Computed values

compound; symmetry; method; volume [Å³ per atom]; measured
ScSn3; P6_3/mmc; DFT (PBEsol); 23.8; -
ordered Sn0.25Si0.75SSe; P1; DFT (PBEsol); 25.1; -
polar LiOsO3; -; DFT (PBEsol); 9.7; -
ordered Sn0.125Si0.375Ge0.5; P-43m; DFT-LDA; 22.4; -
ordered Ba0.5Sr0.5HfO3; P4/mmm; MACE-MPA-0+D3(BJ) (machine-learned potential); 14.3; -
TaNbN2; Pm; MACE-MPA-0 (machine-learned potential); 11.4; -
MgZnSe2; R-3m; DFT (PBEsol); 19.3; -
ZnTe; -; DFT (PBEsol); 27.7; volume = 28.22 Å³/atom (diffraction)